Simulation summary

Crystal  Symmetry  Method  Result  measured
Mn2FeGa  Imm2  r2SCAN  μ_Fe 1.70 μ_B; μ_Ga -0.07 μ_B  -
BaU2S5  I4/mcm  r2SCAN  μ_U 1.90 μ_B  -
PuNI  P4/nmm  r2SCAN+rVV10  μ_Pu 3.66 μ_B; μ_N -0.23 μ_B; μ_I -0.05 μ_B  -
Li2UNpN4  I-4m2  r2SCAN  μ_U 0.13 μ_B; μ_Np 2.51 μ_B  -
Pu2HCl8  P-1  r2SCAN+rVV10  μ_Pu 4.31 μ_B  -
Pu2N2F7  Cmmm  r2SCAN+rVV10  μ_Pu 3.97 μ_B  -
Li4Pu3TiS8  C2/m  r2SCAN  μ_Ti 0.88 μ_B  -
sodium hexafluoronickelate(III)  P21/c  r2SCAN+U  μ_Ni 0.90 μ_B  -
Rb6CuF12  R-3  r2SCAN  μ_Cu -1.22 μ_B  -
Ba6AuAs  P-31c  r2SCAN  μ_Au -0.08 μ_B  -
CuRh2F11  Iba2  r2SCAN+rVV10  μ_Cu 0.78 μ_B; μ_Rh 0.74 μ_B  -
Sr2SnMoO6  P21/c  r2SCAN  μ_Mo 1.06 μ_B  -
Na3NpF8  I4/mmm  r2SCAN  μ_Np 1.79 μ_B  -
Co(O2)F2  P2/c  r2SCAN+U+rVV10  μ_Co 2.65 μ_B; μ_F 0.09 μ_B  -
K3Cr2NpS6  C2/m  r2SCAN  μ_Cr 2.97 μ_B; μ_Np 3.50 μ_B  -
Y4Cu3Al  Pmm2  r2SCAN  μ_Al 0.01 μ_B  -
Pa2Br8Cl  C2/m  r2SCAN+rVV10  μ_Pa 0.50 μ_B  -
BaRuV2O8  C2/m  r2SCAN  μ_Ru 1.12 μ_B  -
Ti2Pd3Al  P2/m  r2SCAN  μ_Ti 0.66 μ_B  -
K2Cu3RhF12  P-1  r2SCAN+U  μ_Rh 0.56 μ_B  -
Tl3Y3USe8  R-3m  r2SCAN+rVV10  μ_U 2.00 μ_B  -
Y5ScAl3  P-62m  r2SCAN  μ_Sc 0.44 μ_B  -
Cs2LiMn(CN)6  C2/m  r2SCAN  μ_Mn 1.63 μ_B  -
Bi4CoFe3O12  P1  r2SCAN+U  μ_Co -2.88 μ_B  -
VCrFeGa  F-43m  r2SCAN  μ_V -1.44 μ_B; μ_Cr 2.75 μ_B; μ_Fe 2.49 μ_B; μ_Ga -0.04 μ_B  -
Na3Ce3US8  R-3m  r2SCAN+rVV10  μ_Ce 0.99 μ_B; μ_U 1.90 μ_B  -
MnRhSbO6  C2/c  r2SCAN+U  μ_Mn 3.53 μ_B; μ_Rh -0.44 μ_B  -
Mg2ScI6  P-1  r2SCAN+rVV10  μ_Sc 0.69 μ_B  -
spinel iron chromium sulfide  -  r2SCAN  μ_Fe -3.26 μ_B; μ_Cr 2.71 μ_B; μ_S -0.10 μ_B  ordered moment = 4.2 μB (for Fe, at 4.2 K, by neutron diffraction, on a powder), ordered moment = 2.9 μB (for Cr, 4.2 K, neutron powder diffraction)
CsEu2F7  C2/m  r2SCAN  μ_Eu 5.88 μ_B  -
PdPt2F9  C2  r2SCAN  μ_Pd 0.87 μ_B; μ_Pt -0.05 μ_B  -